DFT results

Task: estimate the r2SCAN meta-GGA result for Rh6RuMg (P4/mmm).
Answer: shear modulus 135 GPa, Young's modulus 340 GPa, Poisson ratio 0.26, density 11.1 g/cm³, hydrostatic bulk modulus 237 GPa and universal anisotropy index 0.31

Q: What does r2SCAN+rVV10 give for Nb5Cr3Se20 (Pm)?
A: The elastic constant (C44) is 25.5 GPa, the elastic constant (C55) is 18.3 GPa, the elastic constant (C66) is 26.2 GPa, the elastic constant (C15) is 8.5 GPa, the elastic constant (C25) is 2.3 GPa and the elastic constant (C35) is 9.3 GPa.

Q: What does r2SCAN+U+rVV10 give for CrKRb2I6 (R-3)?
A: The quadrupole coupling size (K) is 1.07 MHz, the highest NQR line (K) is 0.535 MHz, the field gradient Vzz (Cr) is -0.061 ×10²¹ V/m², the field gradient's asymmetry (Cr) is 0.00, the quadrupole coupling size (Cr) is 0.223 MHz and the highest NQR line (Cr) is 0.111 MHz.

Task: estimate the r2SCAN + spin-orbit coupling result for C21H15BiO6 (R3).
Answer: valence spin splitting 0.00 meV and conduction spin splitting 98 meV

Measurements on Al2Fe3Si3 (P-1) find a volume of 12.54 Å³/atom (293 K, diffraction).
Task: estimate the r2SCAN meta-GGA result for Al2Fe3Si3 (P-1).
Answer: volume 12.0 Å³/atom

Q: What does r2SCAN meta-GGA give for SnInPt2 (P-6m2)?
A: The electrons per atom (filled shells, Pt 5d) is 9.0, the band centre from the Fermi level (filled shells, Pt 5d) is -3.53 eV, the electrons per atom (filled shells, In 5s) is 1.2, the band centre from the Fermi level (filled shells, In 5s) is -5.79 eV, the electrons per atom (filled shells, In 5p) is 1.9 and the band centre from the Fermi level (filled shells, In 5p) is -3.69 eV.

Task: estimate the r2SCAN meta-GGA result for GaIrCu2 (P4/mmm).
Answer: field gradient Vzz (Cu) 5.05 ×10²¹ V/m², field gradient's asymmetry (Cu) 0.70, quadrupole coupling size (Cu) 26.9 MHz, highest NQR line (Cu) 14.5 MHz, field gradient Vzz (Ga) 7.20 ×10²¹ V/m² and field gradient's asymmetry (Ga) 0.00

Q: What does r2SCAN+U give for Cu2CoO4 (Fd-3m)?
A: The field gradient's asymmetry (O) is 0.00, the quadrupole coupling size (O) is 1.18 MHz and the highest NQR line (O) is 0.355 MHz.

Q: What does r2SCAN meta-GGA give for HfCuLa2S5 (Cmc21)?
A: The formation energy is -1.95 eV/atom.

Q: What does r2SCAN meta-GGA give for Ni8MnCa3 (R3m)?
A: The mean Bader basin volume (Ca) is 12.0 Å³, the mean Bader basin volume (Mn) is 14.0 Å³ and the mean Bader basin volume (Ni) is 15.2 Å³.

Task: estimate the r2SCAN+U result for cobaltkieserite (CoSO4·H2O).
Answer: net magnetic moment 0.00 μB/atom

Task: estimate the r2SCAN+rVV10 result for SnY4Sb2Se (P2/m).
Answer: shear modulus 39.2 GPa, Young's modulus 98.2 GPa, Poisson ratio 0.25, density 5.85 g/cm³, hydrostatic bulk modulus 65.7 GPa and universal anisotropy index 1.2

Q: What does r2SCAN meta-GGA give for SrAu2S4O16 (C2/m)?
A: The electrons per atom (filled shells, Au 5d) is 8.9, the band centre from the valence band top (filled shells, Au 5d) is -3.41 eV, the electrons per atom (filled shells, S 3p) is 1.2, the band centre from the valence band top (filled shells, S 3p) is -6.18 eV, the electrons per atom (filled shells, O 2p) is 4.8 and the band centre from the valence band top (filled shells, O 2p) is -3.08 eV.

Task: estimate the r2SCAN meta-GGA result for AuSbOS (P21).
Answer: mean Bader basin volume (Au) 28.6 Å³, mean Bader basin volume (Sb) 24.9 Å³, mean Bader basin volume (O) 15.5 Å³ and mean Bader basin volume (S) 23.1 Å³

Q: What does r2SCAN+rVV10 give for C12H18N2O3S (P-1)?
A: The electron mass (at 7° from a) is 1.7 m_e and the electron mass (at 7° from b) is 12 m_e.

Task: estimate the r2SCAN meta-GGA result for Pd2Ir3La2B4 (Fmmm).
Answer: permittivity at 633 nm (ε1) 3.0 and permittivity at 633 nm (ε2) 15